Simulation summary

Crystal; Symmetry; Case; Method; Remark; Result; expt.
aluminium oxide; No. 62; -; HSE06 hybrid DFT; -; volume 11.2 Å³ per atom; Al2O3 (R-3c): volume = 8.47 Å³/atom (diffraction)
CrRh12Zn3; No. 123; -; DFT (PBEsol); -; "transverse speed of sound in a polycrystal 2.997 km/s; elastic Debye temperature 421.2 K"; -
AgHgPS4; No. 82; -; r2SCAN meta-GGA; -; electron effective mass 0.27 electron masses; -
MgTa3Fe8; No. 160; -; PBEsol+DMFT; -; "largest lasting moment of a d shell in the paramagnet 0.920 μB; largest instantaneous moment of a d shell 2.008 μB; mass enhancement of the quasiparticles 2.179"; -
KCu4Bi3; P4/mmm; -; PET-OMat-S (machine-learned potential); -; bulk modulus 40 GPa; -
K4NiO4; No. 12; non-spin-polarized; r2SCAN meta-GGA; -; volume 17.4 Å³ per atom; -
Cd2HgZnSe4; No. 6; -; r2SCAN0; doubtful: it includes the strain energy of another functional's geometry; energy relative to the Amm2 order -1.106 meV/atom; -
MoRu5Si4; P4/mmm; -; DFT (PBEsol); -; lowest optical phonon at the zone centre (negative if imaginary) 50.64 cm⁻¹; -
Ba5Sr3Ca2Zn2; I4mm; I4mm order with 53% unlike pairs; r2SCAN+SOC; -; calculated band gap 0.00 eV; -
Zr2Ta2NbNi; No. 12; -; LDA (VWN); -; calculated band gap 0.00 eV; -
PdAgCuSe4; Imma; -; MACE-MPA-0 (machine-learned potential); doubtful: it relaxed to a cell whose proportions differ from the given one's by over 8%; "shear modulus (Hill average) 9.67 GPa; Young's modulus (Hill average) 27.65 GPa; Poisson's ratio (Hill average) 0.430; longitudinal speed of sound in a polycrystal 3.493 km/s; transverse speed of sound in a polycrystal 1.225 km/s; elastic Debye temperature 148.3 K"; -
Sc2AuAg; No. 51; -; PET-OMAD-S (machine-learned potential); -; "shear modulus (Hill average) 36.54 GPa; Young's modulus (Hill average) 95.98 GPa; Poisson's ratio (Hill average) 0.313; longitudinal speed of sound in a polycrystal 3.999 km/s; transverse speed of sound in a polycrystal 2.085 km/s; elastic Debye temperature 258.1 K"; -
Nb8V; No. 139; -0.8% uniaxial strain parallel to [001]; r2SCAN meta-GGA; -; calculated band gap 0.00 eV; -
Zr3SnN; No. 63; -; DFT (PBEsol); without LO-TO splitting; highest zone-center phonon 521 cm⁻¹; -
Hf3SiC; No. 63; biaxially strained by -1.6% in the (001) plane; PET-OMAD-S (machine-learned potential); -; volume 15.8 Å³ per atom; -
PtPdIn4; No. 123; -; PET-OMat-S (machine-learned potential); -; "elastic constant C44 26.90 GPa; Poisson's ratio (Hill average) 0.345; longitudinal speed of sound in a polycrystal 3.433 km/s; transverse speed of sound in a polycrystal 1.670 km/s; elastic Debye temperature 197.5 K"; -
Cu2Sb-type manganese aluminum germanide; -; +0.5% uniaxial strain parallel to [100]; r2SCAN meta-GGA; -; magnetic moment 0.79 μB per atom; unstrained MnAlGe (Cu2Sb type, P4/nmm): saturation moment per atom = 0.567 μB (spontaneous moment)
Cu2SiS4; I-42m; on the lattice of Cu2SiSe4; PBEsol+DMFT; -; "largest lasting moment of a d shell in the paramagnet 0.055 μB; largest instantaneous moment of a d shell 0.497 μB; mass enhancement of the quasiparticles 1.030"; -
HfTiAsSb; No. 186; -; OFR2; -; density of states within about 0.2 eV of the Fermi level 0.661 states/eV per atom; -
ruthenium oxide; No. 136; +1.5% [110]/[001] shear strain; r2SCAN meta-GGA; -; calculated band gap 0.00 eV; unstrained RuO2 (P42/mnm): band gap = 0 eV (a metal, no gap)
TaAsTe; P4/nmm; -; DFT (PBEsol); -; volume 21.6 Å³ per atom; -
BaMoPO6; No. 163; -; PET-OMat-S (machine-learned potential); -; bulk modulus 111 GPa; -
Ag2CdSnTe4; I-42m; -1% uniaxial strain along [001]; DFT (PBEsol); -; "reflectance at 589 nm 29.82 %; refractive index at 589 nm 3.184; extinction coefficient at 589 nm 0.800; refractive index at 193 nm 1.208; extinction coefficient at 193 nm 2.014"; -
In3Ga4AlAs8; No. 6; -; B1WC; -; "onset of strong absorption (10 per μm) 2.486 eV; reflectance at 589 nm 32.61 %; refractive index at 589 nm 3.640; extinction coefficient at 589 nm 0.277; refractive index at 193 nm 1.545; extinction coefficient at 193 nm 2.828"; -
Au6Al; R-3; at 20 GPa; DFT (PBEsol); -; volume 15.5 Å³ per atom; -
RuFe3Ga4; No. 123; -; r2SCAN meta-GGA; doubtful: it relaxed to a cell whose proportions differ from the given one's by over 8%; volume 13.0 Å³ per atom; -
VMoS2Se2; C2/m; -; rev-vdW-DF2; -; density of states within about 0.2 eV of the Fermi level 0.510 states/eV per atom; -
Cs2GeCl5Br; No. 107; -; PET-OMAD-S (machine-learned potential); -; bulk modulus 12 GPa; -
NaAlSe2; I-42d; -; PET-MAD-S 1.6 (machine-learned potential); -; lowest optical phonon at the zone centre (negative if imaginary) 61.57 cm⁻¹; -
Na2ZnBr4; No. 65; biaxially strained by +2% in the (001) plane; HSE06 hybrid DFT; -; "calculated smallest direct gap 4.450 eV; energy relative to the unstrained cell 1.598 meV/atom; mean in-plane stress, positive in tension 0.573 GPa"; -
ZrCoGe2; P4/nmm; -; SCAN+rVV10; -; density of states within about 0.2 eV of the Fermi level 0.443 states/eV per atom; -
A15 Mo3Al; No. 223; -; HSE06 hybrid DFT; doubtful: the average over energy may be far from the value at the Fermi level itself, and can even change the other way; density of states within about 0.2 eV of the Fermi level 0.359 states/eV per atom; -